Simulation summary

compound, space group, system, theory, remark, result, observed
trigonal NbTa2Mo6, P-31m, -, HSE12s+SOC, -, electronic density of states near the Fermi level (within about 0.2 eV) 0.397 states/eV per atom, -
tetragonal TaRh2Al, P4/mmm, -, DFT-LDA, without LO-TO splitting, highest-frequency Γ mode without LO–TO splitting 340 cm^-1, -
orthorhombic NaC, Immm, -, MS1, -, formation energy from the elements 0.1 eV per atom, NaC (I41/acd): formation enthalpy = 0.0444 eV/atom
rhombohedral MgBiO3, R-3, -, r2SCAN meta-GGA, -, formation energy from the elements -1.8 eV per atom, -
tetragonal RbK2H2F, I4/mmm, under biaxial strain of -0.75% in the (001) plane, r2SCAN meta-GGA, -, static dielectric constant κ 7, -
rhombohedral ordered Hg0.75Zn0.25S0.25Te0.75, R3m, "(11-20) plane strained biaxially by +2.4%, remaining dimensions unchanged", r2SCAN meta-GGA, doubtful: the gap is so narrow that the bands may be crossed or inverted, calculated minimum direct energy gap 0.122 eV, -
scheelite-type CaMoO4, I41/a, +3% biaxial strain in the (110) plane, r2SCAN meta-GGA, -, lowest zone-center optical phonon frequency (negative if imaginary) 106.5 cm^-1; mean electronic dielectric constant ε_∞ 3.640; zero-frequency electronic refractive index (directional average) 1.908, "unstrained CaMoO4 (powellite, tetragonal, I41/a): refractive index = 1.974 (at 589 nm)"
tetragonal ordered Nb0.125Ta0.875, P4/mmm, -, HSE06 hybrid DFT, -, electronic density of states near the Fermi level (within about 0.2 eV) 1.099 states/eV per atom, -
hexagonal Nb4Cu3, P6/mmm, -, GGA-PBEsol, without LO-TO splitting, highest-frequency Γ mode without LO–TO splitting 294 cm^-1, -
1T-VSe2, P-3m1, -2% [0001] uniaxial strain, PBEsol+DMFT, -, largest persistent d-electron local moment in the paramagnet 0.633 Bohr magnetons; max. instantaneous d moment 1.932 Bohr magnetons; mass enhancement factor 1.602, -
trigonal ordered ZnSe0.5Te0.5, P3m1, -, TASK, -, electron band mass 0.18 m₀, -
hexagonal CaZnSn, P6_3mc, P = 1.5 GPa, OFR2, -, volume 22 Å³/atom, CaZnSn (P63mc) at ambient pressure: volume = 23.86 Å³/atom (diffraction)